Simulation summary

compound & symmetry & case & theory & remark & result & experimental value \\
\hline
trigonal lanthanum hafnium tantalum oxide LaHfTaO₆ & P312 & - & PBE & doubtful & electron band mass 1.72 mₑ & - \\
cubic Ca₆AuSiN₂ & Fm-3m & - & MACE-MPA-0 (machine-learned potential) & - & heat of formation -0.75 eV/atom & - \\
triclinic SiGe₃N₄O₂ & P1 & +0.8% uniaxial strain along [010] & PBE & doubtful & mh* (harmonic average over directions) 2.507 mₑ & - \\
orthorhombic VW intermetallic & Cmmm & - & LDA & - & average DOS within approximately ±0.2 eV of the Fermi level 0.805 states/eV per atom; average vF 5.501 10⁵ m/s & - \\
In2Ga3AlAs6 & P3m1 & +1% biaxial strain in the (0001) plane & LDA & - & V/N 24.4 A^3/atom & - \\
orthorhombic ordered Hf₀.₅Zr₀.₅O₂ & Cmmm & +2% uniaxial strain along [100] & PBEsol & - & energy relative to the unstrained structure 5.620 meV per atom; σ (uniaxial, tension positive) 7.418 GPa & - \\
cubic HgInAl intermetallic & F-43m & - & PBE & - & lowest optical-branch frequency at the BZ center (negative for an imaginary mode) 108.9 1/cm & - \\
Sb2Se2Te & R-3m & +3% biaxial strain in the (0001) plane, other dimensions held & PBE+D3(BJ) & without LO-TO splitting & highest optical phonon frequency at Γ 178 1/cm & - \\
trigonal cobalt manganese telluride CoMnTe₂ & P-3m1 & - & PET-OMat-S (machine-learned potential) & without LO-TO splitting & highest optical phonon frequency at Γ 174 1/cm & - \\
trigonal Te & P3121 & - & PBEsol & - & V/N 32.0 A^3/atom & volume 34.00 Å³/atom (diffraction) \\
monoclinic GeSiS₂Se₂ & C2 & +1% uniaxial strain along [001], other dimensions held & mBJ & doubtful & mh* (harmonic average over directions) 1.325 mₑ & - \\
monoclinic hafnium zirconium tin selenide HfZrSn₂Se₈ & C2 & -3% biaxial strain in the (010) plane & HSE06@PBE & doubtful: the step to a band edge, which was taken from another method's bands, may not hold here & calculated Eg (direct) 1.619 eV & - \\
tetragonal ordered Ta₀.₅Nb₀.₅Ru & P4/mmm & +2.25% biaxial strain in the (001) plane & PBE & - & average DOS within approximately ±0.2 eV of the Fermi level 0.958 states/eV per atom & - \\
BaTiTe3 & P63/mmc & +2% biaxial strain in the (0001) plane & PET-MAD-S 1.6 (machine-learned potential) & - & energy relative to the unstrained structure 5.662 meV per atom; direction-averaged in-plane stress σip (positive for tension) 1.355 GPa & - \\
hexagonal tantalum vanadium carbide TaVC₂ & P-6m2 & +2% uniaxial strain along [0001] & LDA & doubtful & average vF 3.551 10⁵ m/s & - \\
orthorhombic ordered W₀.₇₅Mo₀.₂₅Se₂ & Imm2 & - & LDA & doubtful & electron band mass 0.49 mₑ & - \\
eta-Mo₃Mn₃C & - & - & PBE & - & heat of formation -0.09 eV/atom & - \\
alpha-GeTe & R3m & - & GW (G₀W₀@PBEsol) & - & calculated Eg (direct) 0.554 eV & - \\
WMoN2 & P-3m1 & - & PBEsol & - & a-axis length 2.827 Å; unit-cell edge length c 5.696 Å; crystallographic density Dx 12.96 g/cm³; avg. NN distance rNN 2.165 Å; shortest W–X distance (X in the first shell) 2.163 Å; longest center-to-vertex distance in the W coordination polyhedron 2.163 Å & - \\
trigonal gallium aluminum phosphide GaAl₂P₃ & P3m1 & - & PBE+D3(BJ) & - & calculated VBM–CBM gap 1.56 eV & - \\
rhombohedral GeSb₂S₄ & R-3m & -0.5% biaxial strain in the (0001) plane & LDA & - & average DOS within approximately ±0.2 eV of the Fermi level 0.371 states/eV per atom; energy relative to the unstrained structure 0.410 meV per atom; direction-averaged in-plane stress σip (positive for tension) -0.666 GPa & - \\
tetragonal TaMo₂ intermetallic & I4/mmm & - & PBEsol & - & crystallographic density Dx 12.88 g/cm³; avg. NN distance rNN 2.730 Å; a-axis length 3.170 Å; unit-cell edge length c 9.569 Å; mean Mo-site bond distance (CN = 8) 2.741 Å & - \\
hexagonal NbSiC₂ & P6₃mc & - & PET-OMat-S (machine-learned potential) & - & heat of formation 0.14 eV/atom & - \\
tin oxide SnO & - & sheet & MS2 & - & CBM depth below vacuum 2.54 eV & - \\